Computed values

C$_{8}$H$_{10}$INO (P$\bar{1}$) | r2SCAN+D3(BJ) | V/N: 10 Å³/atom
MgZn$_{3}$STe$_{3}$ (Amm2), +2% [100] uniaxial strain, lateral dimensions fixed | PBEsol | harmonic mean of the directional hole effective masses: 0.388 mₑ | ΔE vs. the undeformed cell: 2.326 meV atom⁻¹ | uniaxial normal stress (compression negative): 1.487 GPa
RaMgSbH (P3m1), at the lattice parameters of RaMgAsH | r2SCAN | harmonic mean of the directional hole effective masses: 0.411 mₑ | Hill-averaged shear modulus G$_{H}$: 30.89 GPa | VRH Young's modulus: 79.09 GPa | second-order elastic constant C$_{11}$: 124.9 GPa | second-order elastic constant C$_{12}$: 52.70 GPa
ScCoNiGe$_{2}$ (I$\bar{4}$m2) | OFR2 | magnetic moment per atom: 0.2 μB per atom
Ag$_{2}$Cu$_{3}$CoSn$_{2}$ (Pm), P = 8 GPa | PBEsol | DOS near E$_{F}$ (about ±0.2 eV): 0.482 states/eV per atom
Ta3Cr5 (Cmmm), +3% uniaxial strain along [010] | PBEsol | calculated E$_{gap}$: 0.0 eV
ScBr$_{2}$I (P6$_{3}$/mmc) | PBEsol | DOS near E$_{F}$ (about ±0.2 eV): 0.670 states/eV per atom
SrNi2Ga2 (P4/nmm) | r2SCAN | formation energy: -0.4 eV atom⁻¹
Ti$_{2}$PtNiSi$_{2}$ (R3m) | r2SCAN | formation energy: -0.9 eV atom⁻¹
BaVF6 (R-3m) | PBEsol | formation energy: -3.3 eV atom⁻¹
MgV$_{5}$O$_{12}$ (C2) | MACE-MPA-0 (machine-learned potential) | V/N: 14 Å³/atom
Pd$_{3}$In$_{7}$ (Im$\bar{3}$m), ε_[001] = +1.2%, uniaxial | MACE-MPA-0 (machine-learned potential) | V/N: 22 Å³/atom
C6H10O3 (P32), at 4 GPa | r2SCAN+D3(BJ) (remark: without LO-TO splitting) | highest-frequency Γ mode without LO–TO splitting: 3368 cm-1
Sr$_{9}$Cd$_{4}$Bi$_{9}$ (Pbam), (010) biaxial strain, ε = +1% | r2SCAN | V/N: 36 Å³/atom
TiNb$_{3}$S$_{4}$Se$_{4}$ (P3m1) | PBEsol+DMFT | largest long-lived d-shell local moment in the paramagnetic state: 0.281 Bohr magnetons | highest instantaneous on-site magnetic moment of the d electrons: 1.703 Bohr magnetons | quasiparticle mass enhancement factor m*/m$_{b}$: 1.185
Be2STe (I-42d) | r2SCAN+rVV10 | harmonic mean of the directional hole effective masses: 0.549 mₑ
CrVZrN$_{3}$ (P3m1), +1.5% biaxial strain in (0001), no Poisson relaxation | r2SCAN | DOS near E$_{F}$ (about ±0.2 eV): 0.451 states/eV per atom | electron spin polarization in an energy window around E$_{F}$: 54.13 % | maximum local spin moment: 2.598 Bohr magnetons
YTi$_{3}$N$_{4}$ (P6$_{3}$/mmc) | r2SCAN | DOS near E$_{F}$ (about ±0.4 eV): 0.369 states/eV per atom | Hill-averaged shear modulus G$_{H}$: 173.6 GPa | VRH Young's modulus: 424.2 GPa | second-order elastic constant C$_{11}$: 471.2 GPa | second-order elastic constant C$_{12}$: 130.1 GPa | second-order elastic constant C$_{13}$: 147.3 GPa
In4GeTe3 (I4/mmm) | MACE-MPA-0 (machine-learned potential) | formation energy: -0.2 eV atom⁻¹
Hg$_{2}$Zn$_{3}$Se$_{4}$Te (Imm2) | MACE-MPA-0 (machine-learned potential) | lowest zone-centre optic mode frequency (negative when imaginary): 11.13 cm-1
TaTi$_{2}$SiC$_{4}$ (P3m1) | MS1 | DOS near E$_{F}$ (about ±0.2 eV): 0.326 states/eV per atom
CsNa2Au3Sb2 (R-3m) | PET-OMat-S (machine-learned potential) | bulk modulus: 16 GPa
TlNa2Bi (Pmmn) | PBEsol (remark: without LO-TO splitting) | highest-frequency Γ mode without LO–TO splitting: 173 cm-1
PdCuAsO (P4/nmm), (001) biaxial strain, ε = +1.5% | r2SCAN | unit cell dimension a: 3.976 Å | unit-cell edge length c: 8.460 Å | density ρ: 6.478 g/cm3 | avg. NN distance r$_{NN}$: 2.237 Å | shortest O nearest-neighbour distance: 2.003 Å | maximum first-shell bond length around oxygen: 2.003 Å
wurtzite zinc telluride, (11$\bar{2}$0) biaxial strain, ε = -3% | PBEsol | harmonic mean of the directional hole effective masses: 0.259 mₑ | ΔE vs. the undeformed cell: 15.61 meV atom⁻¹ | half-trace of the in-plane stress tensor (compression negative): -2.805 GPa [observed: unstrained ZnTe (zinc blende, F-43m): hole mass = 0.6 m_e (single value)]
TiMoRu$_{2}$ (P4/mmm) | PBEsol | bulk modulus: 268 GPa
Ta$_{3}$Fe$_{2}$Au (P4/mmm) | PBEsol | second-order elastic constant C$_{33}$: 328.0 GPa | second-order elastic constant C$_{44}$: 90.63 GPa | Poisson's ratio (Voigt–Reuss–Hill average): 0.347 | longitudinal acoustic velocity (polycrystalline average): 4.646 km/s | v$_{t}$ (polycrystal): 2.251 km/s | θ$_{D}$ from the mean sound velocity: 306.4 K
tetragonal magnesium difluoride, -3% biaxial strain in (001), no Poisson relaxation | GW (G0W0 from PBE) | calculated minimum direct band gap: 11.96 eV [observed: unstrained MgF2 (P42/mnm): band gap = 12.4 eV (reflectance)]
TaRu$_{2}$Co (Pmm2) | SOGGA | V/N: 13 Å³/atom
Nb$_{6}$AgAu$_{3}$ (Amm2) | PET-OMat-S (machine-learned potential) (remark: without LO-TO splitting) | highest-frequency Γ mode without LO–TO splitting: 228 cm-1
In3B2As5 (Imm2), +3% biaxial strain in the (100) plane, other dimensions held | r2SCAN | ΔE vs. the undeformed cell: 23.00 meV atom⁻¹ | half-trace of the in-plane stress tensor (compression negative): 5.376 GPa
SrPdCuAsSb (P4/nmm) | r2SCAN (remark: doubtful) | DOS near E$_{F}$ (about ±0.2 eV): 0.382 states/eV per atom